Simulation summary

compound, symmetry, system, functional, remark, result, experimental value
rutile TiO₂, No. 136, -, HSEsol, -, calculated band gap 3.3 eV, band gap = 3.01 eV (rutile)
Al7P6As, R3m, -, GFN1-xTB (tight binding), without LO-TO splitting, highest zone-center phonon frequency 431 cm-1, -
ZrGeO4, P2/c, -, PBE, without LO-TO splitting, highest zone-center phonon frequency 805 cm-1, "ZrGeO4 (I41/a): highest zone-centre phonon = 802 cm⁻¹ (powder, Raman spectroscopy)"
Al2PAs, P-4m2, -, B3PW91, -, calculated smallest direct gap 2.721 eV, -
MgS₂, No. 166, initially C2/m, r2SCAN, -, formation energy -1.0 eV/atom, -
ZnSn2GeO4, Cm, +2.4% biaxial strain in the (100) plane, PBE, -, "energy relative to the unstrained cell 6.270 meV/atom; mean in-plane stress, positive in tension 2.498 GPa", -
ZrSiO₄, No. 12, -, HSE06@PBE, -, calculated smallest direct gap 6.432 eV, -
Sc₂In₂Al₃N₇, No. 160, (0001)-plane biaxial strain: -2%, PBEsol, -, calculated band gap 0.6 eV, -